RbTaSCl4 (C2) by HSE06 -> calculated minimum direct energy gap 3.615 eV
Zn2HgMgSe4 (#121) by PBEsol -> calculated minimum direct energy gap 0.892 eV
CaMg3O4 (#65) by vdW-DF3-opt1 -> calculated minimum direct energy gap 4.141 eV
3R-molybdenum diselenide (#160), +0.5% uniaxial strain parallel to [1-100] by HSE06+D3 -> calculated minimum direct energy gap 1.989 eV, E(ε) − E(0) 0.257 meV/atom, uniaxial tensile stress (negative in compression) 0.894 GPa; vs expt.: unstrained MoSe2 (2H, P63/mmc): smallest direct gap = 1.6 eV
RbTlGe2Cl6 (R3) by PBEsol -> calculated minimum direct energy gap 1.966 eV
Sn2ZnMgAs4 (#82), (100) plane strained biaxially by +1% by LC-ωPBE -> calculated minimum direct energy gap 5.372 eV, E(ε) − E(0) 1.529 meV/atom, mean in-plane normal stress in the tension-positive convention 0.962 GPa
ordered Ge0.125Si0.875 (#115) by SCAN -> calculated minimum direct energy gap 0.915 eV
Ag4TiSe4 (I-42m) by HSE06 -> calculated minimum direct energy gap 2.403 eV
Sn3CdPb2Se6 (#12) by HSE06 -> calculated minimum direct energy gap 0.754 eV
Hg4CdMg2S7 (#160) by rev-vdW-DF2 (remark: doubtful: the gap is so narrow that the bands may be crossed or inverted) -> calculated minimum direct energy gap 0.145 eV
Al3GaInN5 (#160), +3% biaxial strain parallel to (0001), zero out-of-plane strain by CAM-B3LYP (remark: doubtful: the k-mesh, or the interpolation on it, may be too coarse) -> calculated minimum direct energy gap 6.184 eV
HgHf2I2Br2 (#12) by r2SCAN -> calculated minimum direct energy gap 0.950 eV
Zn3SrBaO5 (#38) by LDA (remark: doubtful: the gap is so narrow that the bands may be crossed or inverted) -> calculated minimum direct energy gap 0.455 eV
hawleyite (cadmium sulfide), +1.5% shear deformation between [110] and [001] by PBEsol+D3 -> calculated minimum direct energy gap 0.869 eV; vs expt.: unstrained CdS (sphalerite, F-43m): band gap = 2.4 eV
PbHgK2O4 (#10) by evGW@r²SCAN -> calculated minimum direct energy gap 1.669 eV
AlInCuLiTe4 (#82), +3% [110] uniaxial strain, lateral dimensions fixed by HSEsol -> calculated minimum direct energy gap 1.898 eV
SrBaSbCl (#160) by DD-PBE0 -> calculated minimum direct energy gap 1.932 eV
ZnCdMg2Te2Se2 (#25) by HISS -> calculated minimum direct energy gap 2.508 eV
AlGa3P2As2 (#156), +1.6% uniaxial strain parallel to [1-100] by optB88-vdW -> calculated minimum direct energy gap 0.746 eV
BiBa4SbO8 (#65) by evGW0@PBEsol -> calculated minimum direct energy gap 3.468 eV
B2PAs (#115) by DD-r²SCANH -> calculated minimum direct energy gap 2.078 eV
BN (P-6m2), +1% uniaxial strain along [0001] by HSE06 -> calculated minimum direct energy gap 5.848 eV; vs expt.: BN (hexagonal (layered), P63/mmc): smallest direct gap = 6.42 eV (film, 300 K, photocurrent excitation spectroscopy)
epsilon-InSe (P-6m2) by M05 -> calculated minimum direct energy gap 2.106 eV; vs expt.: band gap = 1.31 eV (4 K, near-band-edge photoluminescence peak)
CaSrNCl (#160) by PBEsol -> calculated minimum direct energy gap 1.985 eV